Simulation summary

AM05 run on Heusler CrFe2Ga finished: net magnetization = 0.25 μB per atom [measured: saturation moment per atom 0.65 μB (L2_1)]
PBEsol run on MnBeZn2O4 in I-42m, -1.6% uniaxial strain along [110] finished: net magnetization = 0.62 μB per atom
WC run on Au1 Ni4 in C2/m, with the lattice vectors of Pt4Au finished: net magnetization = 0.57 μB per atom
PBEsol run on Fe2 Zn3 in P-3m1 finished: net magnetization = 0.77 μB per atom
M06 run on Rb2VMnF6 in Fm-3m finished: net magnetization = 0.20 μB per atom
HSE06+D3(BJ) run on alpha-AuO2F6, at 3 GPa finished: net magnetization = 0.11 μB per atom
optB88-vdW+SOC run on MnGe in P6/mmm finished: net magnetization = 0.97 μB per atom [measured: MnGe (cubic B20 (FeSi type), P213): saturation moment per atom 1 μB (ceramic, high-field magnetisation)]
r2SCAN run on eta-manganese(II) nitride in I4/mmm, (001) biaxial strain, ε_∥ = +3%, ε_⊥ = 0 finished: net magnetization = 0.00 μB per atom
PBEsol run on FrFeF6 in R-3 finished: net magnetization = 0.38 μB per atom
LDA+U run on Cl6 Cr1 Cs1 Na1 in P312, with the lattice vectors of CsNaMoCl6 finished: net magnetization = 0.20 μB per atom
LDA (VWN) run on L12 Fe3Pt in Pm-3m, -1.2% biaxial strain in the (110) plane finished: net magnetization = 2.08 μB per atom [measured: unstrained Fe3Pt (Cu3Au (L1_2) type, ordered, Pm-3m): saturation moment per atom 2.2 μB (extrapolated to 0 K, magnetization)]
PBEsol+SOC run on Bi2 Er1 Li3 in P-3m1 finished: net magnetization = 0.40 μB per atom
HSE06 run on Se2 Te2 V1 W1 in P3m1, with the lattice vectors of TaWSe2Te2 finished: net magnetization = 0.17 μB per atom
HSE06 run on Ca1 Co1 P2 Rh1 in I-4m2, strained +1.5% in shear between [110] and [001] (remark: doubtful: the cells may differ in a second way, such as a distortion that only some of them made, so their differences needn't come from the stated change) finished: net magnetization = 0.31 μB per atom
N12 run on Fe1 In1 Rh2 in P4/mmm, under uniaxial strain of -4.5% in the [100] direction finished: net magnetization = 1.03 μB per atom
HSE06 run on MnMo4 in R-3m (remark: not the ground state) finished: net magnetization = 0.76 μB per atom
r2SCAN+rVV10 run on Cl6 Pb2 V1 in C2/m finished: net magnetization = 0.33 μB per atom
rVV10 run on I4 Mg1 V1 in R-3m finished: net magnetization = 0.50 μB per atom
r2SCAN run on Fe1 Nb5 in P4/mmm, +1.6% biaxial strain parallel to (001) finished: net magnetization = 0.13 μB per atom
PBEsol+SOC run on Eu1 H1 O1 in R-3m, (0001) biaxial strain, ε_∥ = -4.5%, ε_⊥ = 0 finished: net magnetization = 1.99 μB per atom
PBEsol+SOC run on hexagonal gadolinium oxide, -2.4% biaxial strain parallel to (10-10) finished: net magnetization = 2.78 μB per atom
HSE06 run on Au2 Cr1 Ir1 in P4/mmm finished: net magnetization = 0.91 μB per atom
r2SCAN run on Cl6 K1 Mo1 in R-3 finished: net magnetization = 0.12 μB per atom
HSEsol run on B2 NiMn in Pm-3m finished: net magnetization = 2.50 μB per atom